GFN1-xTB (tight binding) run on ordered Si0.5Sn0.5 (#166) finished: second-order elastic constant C44 = 12.67 GPa, Poisson's ratio from the Hill-averaged bulk and shear moduli = 0.364, empirical Vickers hardness estimate = 2.384 GPa, longitudinal sound velocity vl (polycrystalline) = 4.000 km s⁻¹, polycrystalline transverse sound velocity = 1.852 km s⁻¹, θD from the mean sound velocity = 208.4 K
DFT (r2SCAN) run on As2GaIn6P5 (#107) finished: enthalpy of formation = -0.08 eV/atom
r2SCAN+D3(BJ) run on SSeW (#160), lattice fixed to that of ReSSe (remark: doubtful) finished: calculated minimum vertical band gap = 1.944 eV [lab value: SSeW (alloy, P63/mmc): optical gap = 1.77 eV (1 layer, micro-photoluminescence peak)]
PET-OMat-S+D3(BJ) (machine-learned potential) run on SSeSn (#156), ordered, space group P3m1, 20% unlike pairs finished: enthalpy of formation = -0.45 eV/atom
r2SCAN+rVV10 run on rutile IrO2 finished: average DOS within approximately ±0.2 eV of the Fermi level = 0.478 states/eV per atom
DFT (r2SCAN) run on O4SiTi (#216) finished: calculated Eg = 4.50 eV
DFT-PBEsol run on ordered Ge0.25Si0.75O2 (#71), ε_[010] = -4.5%, uniaxial finished: distance from silicon to the furthest atom in its first coordination sphere = 1.849 Å, mean strain normal to the load axis = 0.618 %
MACE-MPA-0 (machine-learned potential) run on indium copper oxide InCuO (#13), ε_[100] = +4.5%, uniaxial (remark: doubtful: it relaxed to a cell whose proportions differ from the given one's by over 8%) finished: strain energy Es = 2.306 meV per atom, applied uniaxial stress (σ > 0 for tension) = 0.873 GPa